## Co3V3O8 [R-3m]
r²SCAN results
E_f: -2.04 eV per atom

## ZnP4 [P41212]
r²SCAN results
E_f: -0.15 eV per atom

## SiAs2O4F2 [P-1]
PBE results
E_f: -1.99 eV per atom

## SnO [P21/c]
rev-vdW-DF2 results
E_f: -1.39 eV per atom
measured: SnO (P4/nmm): formation enthalpy = -280.7 kJ/mol (298 K)

## H3PO2 [P21212]
PBE results
E_f: -0.97 eV per atom
measured: formation enthalpy = -145.5 kcal/mol (relative to white phosphorus)

## ordered Ba0.5Sr0.5I2 [P2/m]
HSEsol results
E_f: -1.92 eV per atom

## Ba2TiSnO6 [Fm-3m]
r2SCANh results
E_f: -2.95 eV per atom

## W2HI2Br3 [Cm]
r2SCAN+U+rVV10 results
E_f: -0.30 eV per atom

## LiCa2Ga [Fm-3m]
HSE06 results
E_f: -0.28 eV per atom

## Cs3BO3 [P63/m]
PBE results
E_f: -1.84 eV per atom

## PON [Cc]
r²SCAN results
E_f: -1.25 eV per atom
measured: PON (alloy, I-42d): formation enthalpy = -371.7 kJ/mol (298 K, high-temperature solution calorimetry in sodium molybdate melt)

## half-Heusler HfRhBi
PBE results
E_f: -0.62 eV per atom

## SrGe2 [P4332]
r²SCAN results
E_f: -0.51 eV per atom

## Sr11Cu2S7 [R3m], non-spin-polarized
r²SCAN results
E_f: -1.72 eV per atom

## Cs3FeS3 [R3m]
r²SCAN results
E_f: -1.03 eV per atom

## Na2AgSbBr6 [C2/m]
r2SCAN+rVV10 results
E_f: -1.06 eV per atom

## PdI2Br2 [Cmmm]
rev-vdW-DF2 results
E_f: -0.15 eV per atom

## HfSe3 [P21/m]
HSE06+D3 results
E_f: -1.21 eV per atom

## FeCuP [P4/nmm]
r²SCAN results
E_f: -0.18 eV per atom

## double perovskite LiLa2ReO6
PBE results
E_f: -2.60 eV per atom

## AgInS2 [P3m1]
r2SCAN+rVV10 results
E_f: -0.55 eV per atom

## Na2AgZrO4 [C2/m]
r²SCAN results
E_f: -2.07 eV per atom

## BeWO4 [F-43m]
r²SCAN results
E_f: -2.49 eV per atom

## RbCu2I3 [Cmcm]
HSEsol results
E_f: -0.78 eV per atom

## MoReB [P4/mbm]
PBE results
E_f: -0.29 eV per atom

## VBr3 [P63/mcm]
r2SCAN+U results
E_f: -1.03 eV per atom
measured: VBr3 (R-3): formation enthalpy = -433.5 kJ/mol (298 K)

## Ca2PbI6 [R-3]
r2SCAN+rVV10 results
E_f: -1.48 eV per atom

## LiMn6Zn2Ge4 [Amm2]
r²SCAN results
E_f: -0.09 eV per atom

## CsAuF4 [P4/mbm]
r²SCAN results
E_f: -1.95 eV per atom

## La2NiZn5 [Amm2]
PBE results
E_f: -0.34 eV per atom

## Ba5Pb3 [I4/mcm], non-spin-polarized
r²SCAN results
E_f: -0.74 eV per atom

## KGaTi2O6 [Amm2], no spin
r²SCAN results
E_f: -2.83 eV per atom